Calculated properties

PBEsol run on Au6Zn8Sn [R-3], Co substituting for Zn (6-fold site), 1 in 16 finished: lattice constant a = 7.552 Å, lattice constant c = 15.93 Å, mean distance from the doped site to its 6 nearest neighbours = 2.618 Å, change in volume per atom = -0.504 %
HSE06 run on HgAl2SeTe3 [P1] finished: lattice constant a = 6.123 Å, lattice constant b = 6.155 Å, lattice constant c = 7.199 Å
r2SCAN run on In3P2Sb [Cm], Ga incorporated on the In sublattice (site 1 of 6), 1 in every 18 substituted finished: lattice constant a = 14.34 Å, lattice constant b = 4.298 Å, lattice constant c = 12.23 Å, mean distance from the doped site to its 4 nearest neighbours = 2.512 Å, change in volume per atom = -1.192 %
r2SCAN run on MgZr5In6 [P-1] finished: lattice constant a = 5.453 Å, lattice constant b = 6.280 Å, lattice constant c = 8.274 Å
r2SCAN run on MnRb2Cl6 [Fm-3m], O incorporated on the Cl sublattice, 1 in every 24 substituted finished: lattice constant a = 9.881 Å, mean distance from the doped site to its nearest neighbour = 1.639 Å, change in volume per atom = -0.698 %
HSE06 run on JBW zeolite silicon dioxide finished: lattice constant a = 5.237 Å, lattice constant b = 7.500 Å, lattice constant c = 8.089 Å
r2SCAN run on Y2TeS [R3m], I substituting for Te, 1 in 13 finished: lattice constant a = 4.023 Å, lattice constant c = 21.42 Å, mean distance from the doped site to its 6 nearest neighbours = 3.189 Å, change in volume per atom = 0.073 %
r2SCAN run on ZnMg4Sr [Pmma] finished: lattice constant a = 8.761 Å, lattice constant b = 4.446 Å, lattice constant c = 7.877 Å
r2SCAN run on chrome carbide [Cmcm], Fe incorporated on the Cr sublattice (site 2 of 2), 1 in every 18 substituted finished: lattice constant a = 2.802 Å, lattice constant b = 9.142 Å, lattice constant c = 6.860 Å, mean distance from the doped site to its 4 nearest neighbours = 2.034 Å, change in volume per atom = -0.336 %
r2SCAN run on hexagonal cadmium sulphide, Ge incorporated on the Cd sublattice, 1 in every 18 substituted finished: lattice constant a = 4.169 Å, lattice constant c = 6.787 Å, mean distance from the doped site to its 4 nearest neighbours = 2.604 Å, change in volume per atom = 0.550 %
HSE06 run on tetragonal SrTiO3 [I4/mcm], Rh substituting for Sr, 1 in 8 finished: lattice constant a = 5.496 Å, lattice constant c = 7.734 Å, mean distance from the doped site to its 12 nearest neighbours = 2.734 Å, change in volume per atom = -1.082 %
r2SCAN run on Hf5CuZn4 [P4/mmm] finished: lattice constant a = 3.266 Å, lattice constant c = 16.37 Å
r2SCAN run on Ga2CuTa [P4/mmm] finished: lattice constant a = 3.925 Å, lattice constant c = 3.779 Å
r2SCAN run on Al3MnZr3Si2 [P-62m] finished: lattice constant a = 6.584 Å, lattice constant c = 3.987 Å
r2SCAN+rVV10 run on ZrS3 [P21/m] finished: lattice constant a = 5.146 Å, lattice constant b = 3.638 Å, lattice constant c = 9.015 Å, β of the conventional cell = 97.37 ° [lab value: a = 5.134, b = 3.636, c = 9.003 Å (powder XRD, on the paper's own axes)]
HSE06 run on wolframite-type scandium niobate, vanadium incorporated on the Sc sublattice, 1 in every 4 substituted finished: lattice constant a = 4.761 Å, lattice constant b = 5.658 Å, lattice constant c = 5.069 Å, mean distance from the doped site to its 6 nearest neighbours = 2.039 Å, change in volume per atom = -1.547 %
r2SCAN run on Hf7C3 [R-3m], Ta substituting for Hf (site 4 of 4), 1 in 28 finished: lattice constant a = 3.246 Å, lattice constant c = 54.91 Å, mean distance from the doped site to its 3 nearest neighbours = 2.196 Å, change in volume per atom = -0.626 %
r2SCAN run on SnCu3 [P6_3/mmc], Pd incorporated on the Sn sublattice, 1 in every 6 substituted finished: lattice constant a = 5.433 Å, lattice constant c = 4.297 Å, mean distance from the doped site to its 12 nearest neighbours = 2.668 Å, change in volume per atom = -2.183 %
r2SCAN run on Ti4SiC2As [P-6m2] finished: lattice constant a = 3.135 Å, lattice constant c = 12.34 Å, density = 5.037 g/cm³, mean distance to the nearest neighbour = 2.271 Å, shortest distance between two atoms = 2.144 Å
PBEsol run on Ga3AgPd4La2 [P-4m2] (remark: doubtful: the k-mesh, or the interpolation on it, may be too coarse) finished: lattice constant a = 4.073 Å, lattice constant c = 11.58 Å
r2SCAN run on Cu2MoSe4, sheet finished: lattice constant a = 5.544 Å, height between the outermost atoms = 2.799 Å
r2SCAN run on ScTiO [P4/nmm] finished: lattice constant a = 3.158 Å, lattice constant c = 7.971 Å, density = 4.546 g/cm³, mean distance to the nearest neighbour = 2.200 Å, shortest distance between two atoms = 2.198 Å
r2SCAN run on Ti2V3C4 [C2/m], W substituting for V (5-fold site), 1 in 9 finished: lattice constant a = 9.854 Å, lattice constant b = 2.971 Å, lattice constant c = 7.303 Å, mean distance from the doped site to its 5 nearest neighbours = 2.106 Å, change in volume per atom = 1.218 %
r2SCAN run on Zn5Mn2 [C2/c] (remark: not the ground state) finished: lattice constant a = 11.98 Å, lattice constant b = 4.703 Å, lattice constant c = 7.072 Å, density = 7.300 g/cm³, mean distance to the nearest neighbour = 2.676 Å, β of the conventional cell = 94.06 °